Calculated properties

| Compound | Symmetry | System | Functional | Average volume per atom [A^3/atom] | experiment |
|---|---|---|---|---|---|
| EuZn5 | P6/mmm | - | r²SCAN+rVV10 | 17 | volume = 18.40 Å³/atom (diffraction) |
| K2CaWO2(PO4)2 | C2 | - | DFT (r2SCAN) | 16 | - |
| orthorhombic Ca2Nd2NiMnO8 | #67 | - | DFT (r2SCAN) | 12 | - |
| monoclinic CaV3O8 | #11 | - | DFT (r2SCAN) | 13 | - |
| monoclinic YAl3N4 | #8 | - | DFT (r2SCAN) | 12 | - |
| CrTi2O6 | P-31m | - | DFT-PBEsol | 10 | - |
| Cu2ZnSnTeSe3 | P1 | - | r²SCAN+rVV10 | 24 | - |
| cubic LiIrAl2 | #225 | - | DFT (r2SCAN) | 13 | volume = 13.54 Å³/atom (diffraction) |
| GaV3O8 | Cm | - | hybrid DFT (HSE06) | 11 | - |
| orthorhombic K3AuTe | #62 | - | DFT (r2SCAN) | 39 | - |
| BeGeP2 | I-42d | no spin | DFT (r2SCAN) | 17 | - |
| hexagonal ReIr | #187 | - | DFT (r2SCAN) | 14 | - |